Calculated properties

formula & space group & system & functional & remark & result & measured \\
\hline
ZnSnO$_{2}$ & P4/nmm, no. 129 & - & SevenNet-0 (machine-learned potential) & doubtful: it includes the strain energy of another functional's geometry & formation energy -1.20 eV per atom & - \\
alpha-quartz SiO2 & P3221 & -1.5% biaxial strain in the (0001) plane, other dimensions held & PBEsol & - & theoretical smallest direct gap 6.080 eV & unstrained SiO2 (P42/mnm): optical gap 8.75 eV (single crystal, 290 K, optical absorption threshold) \\
MgS & F$\bar{4}$3m, no. 216 & - & PBEsol & - & electron effective mass 0.25 electron masses & - \\
Zn$_{2}$Sc$_{3}$AlO$_{8}$ & R$\bar{3}$m, no. 166 & (0001)-plane biaxial strain: -1% & PBEsol & - & energy relative to the unstrained cell 2.646 meV/atom; mean in-plane stress, positive in tension -3.519 GPa & - \\
Zr3Co3Ge2Si & P-6 & - & MACE-MPA-0 (machine-learned potential) & - & formation energy -0.70 eV per atom & - \\
VNb$_{2}$CN$_{2}$ & P$\bar{6}$m2, no. 187 & - & PBEsol & - & formation energy -0.94 eV per atom & - \\
NbWMoC$_{3}$ & P$\bar{6}$m2, no. 187 & ordered, space group P$\bar{6}$m2, 14% unlike pairs & LDA & doubtful: it includes the strain energy of another functional's geometry & energy relative to the P3m1 order 2.982 meV/atom & - \\
W$_{2}$MoSi$_{6}$ & C222, no. 21 & (100)-plane biaxial strain: +2.4% & r2SCAN & - & lowest optical phonon at the zone centre (negative if imaginary) 146.7 cm⁻¹ & - \\
ordered Cs$_{0.5}$Rb$_{0.5}$Cl & P4/mmm, no. 123 & (001)-plane biaxial strain: +2% & PBE & - & electron effective mass 0.38 electron masses & - \\
tetragonal perovskite KNbO$_{3}$ & - & (001)-plane biaxial strain: +0.75% & HSE06@PBE & - & theoretical band gap 3.46 eV & - \\
Pt2Pd2GeNi & Pmmm & - & PBEsol & - & density 12.99 g/cm³; mean distance to the nearest neighbour 2.475 Å; lattice constant a 4.074 Å; lattice constant b 4.080 Å; lattice constant c 5.646 Å; mean distance from the Ni site to its 8 nearest neighbours 2.476 Å & - \\
Al$_{2}$NP & P$\bar{6}$m2, no. 187 & - & PBE+D3(BJ) & - & density 2.575 g/cm³; mean distance to the nearest neighbour 2.110 Å; lattice constant a 3.654 Å; lattice constant c 5.519 Å; mean distance from the Al site to its 3 nearest neighbours 2.110 Å & - \\
Fe2Co3Ni3 & P-4m2 & - & PET-OMat-S (machine-learned potential) & - & volume 11.0 Å³ per atom & - \\
WS$_{2}$ & - & sheet, biaxially strained in plane by +3% & PBE & - & ionization energy 5.36 eV & - \\
WNiSi$_{4}$ & C2/m, no. 12 & - & PET-OMat-S (machine-learned potential) & - & bulk modulus 162 GPa & - \\
rock-salt PbSe & Fm$\bar{3}$m, no. 225 & - & PBE & - & lattice constant a 6.218 Å; density 7.906 g/cm³; mean distance to the nearest neighbour 3.109 Å & a = 6.12 Å (cubic, 298 K), density 8.27 g/cm³ (theoretical (fully dense) density) \\
B2 TiCo & Pm$\bar{3}$m, no. 221 & - & PBE & doubtful & bulk modulus 178 GPa & bulk modulus 154 GPa \\
CoNiB & Fmmm, no. 69 & pressure: 8 GPa & MACE-MPA-0 (machine-learned potential) & - & volume 8.4 Å³ per atom & - \\
Sb$_{3}$AlPAs$_{3}$ & Pm, no. 6 & - & SCAN & doubtful: it includes the strain energy of another functional's geometry & formation energy 0.01 eV per atom & - \\
post-perovskite NaMgF$_{3}$ & - & Cmc2₁ starting structure & r2SCAN & - & transverse speed of sound in a polycrystal 3.480 km/s; elastic Debye temperature 520.0 K & - \\
Pb3Sn3STe5 & Pmmm & +0.75% uniaxial strain along [001] & r2SCAN & - & energy relative to the unstrained cell 0.292 meV/atom; uniaxial stress, positive in tension 0.398 GPa & - \\
La$_{2}$RuAlO$_{6}$ & R$\bar{3}$, no. 148 & uniaxially strained by -1.5% along [0001] & r2SCAN & - & magnetic moment 0.10 μB per atom & - \\
Zn$_{6}$S$_{4}$SeTe & P3m1, no. 156 & - & PBEsol+D3(BJ) & doubtful: it includes the strain energy of another functional's geometry & formation energy -0.69 eV per atom & - \\
Sn$_{4}$GeSTe$_{4}$ & R3m, no. 160 & - & PET-OMat-S (machine-learned potential) & - & lowest optical phonon at the zone centre (negative if imaginary) 23.55 cm⁻¹ & - \\